Calculated properties

NbTe3Br (C2/c) was studied in HSE06, where its calculated least direct gap equals 1.12 eV.

Within HSE06, Lu3Au3Sb4 (I-43d) is found to have a calculated least direct gap of 1.18 eV and a calculated band gap with spin-orbit coupling of 0.92 eV.

trifluorosulfonium tetrafluoroborate ((SF3)(BF4)) (I222) was studied in HSE06, where its calculated least direct gap equals 7.94 eV.

CdAsP (P4_12_12) was studied in HSE06, where its calculated least direct gap equals 2.17 eV, its density equals 4.72 g/cm³ and its energy above competing phases equals 22 meV/atom.

Within HSE06, BaMg2Si2O7 (C2/c) is found to have a calculated least direct gap of 6.57 eV.

CuTlSb2Te4 (R3m) was studied in r2SCANh, where its calculated least direct gap equals 0.85 eV, its density equals 6.75 g/cm³ and its energy above competing phases equals 25 meV/atom.

CdAcPO (R-3m) was studied in HSE06, where its calculated least direct gap equals 1.12 eV.

Lu4Ba3O9 (R3) was studied in HSE06, where its calculated least direct gap equals 5.00 eV. In experiments on it, the band gap is 5.64 eV (powder, diffuse reflectance).